First-principles data

Hf2ReS3Se3, free-standing 2D crystal
functional: SCAN
remark: doubtful: it includes the strain energy of another functional's geometry
formation energy: -1.01 eV/atom

GeS(11-20) surface (R3m, no. 160), t_film = 11.3 Å
functional: RPBE
remark: doubtful: it includes the strain energy of another functional's geometry
surface energy: -0.05 J/m2

beta-Nb2N, tantalum substitutional on niobium, doped with 5.56% tantalum
functional: PBE
density of states within about 0.4 eV of the Fermi level: 0.411 states/eV per atom

CuAu-type In0.5Ga0.5As, neutral gallium vacancy, pure-element reservoirs, 32-atom supercell
functional: MACE-MPA-0 (machine-learned potential)
formation energy: 1.97 eV

15R-ZnS(11-20) surface (R3m, no. 160), t_film = 7.7 Å
functional: LDA
remark: doubtful: it includes the strain energy of another functional's geometry
surface energy: 0.61 J/m2

GeSb2Se4 (R3m, no. 160), sulfur substitutional on selenium (next to 3 Sb), sublattice concentration 1/16
functional: HSE06@PBE
calculated widest gap near the Fermi level: 0.338 eV
calculated gap between filled and empty levels: 0.338 eV

Hf2ZrTiN4 (I4/mmm), C substituting for N (next to 2 Hf, 2 Ti and 2 Zr), 1 in 16
functional: PBE
density of states within about 0.4 eV of the Fermi level: 0.346 states/eV per atom

PtTe2(10-10) surface (P-3m1, no. 164), t_film = 14.0 Å
functional: PBEsol
work function: 4.84 eV
expt.: PtTe2 (1T, P-3m1): work function = 4.65 eV (single crystal, (001) face, ultraviolet photoelectron spectroscopy)